{"formula": "MoWS4", "sg": "Cm", "xc": "r2SCAN+rVV10", "theoretical smallest direct gap [eV]": 1.594, "experiment": "MoWS4 (alloy, P63/mmc): smallest direct gap = 1.85 eV (photoluminescence)"}
{"formula": "R8 Si", "sg": "R-3", "case": "(10-11) surface, 19.6 Å film, hydrogen-capped", "xc": "HSEsol", "theoretical smallest direct gap [eV]": 0.865, "experiment": "bulk Si (Fd-3m): smallest direct gap = 3.4 eV (298 K, at Γ)"}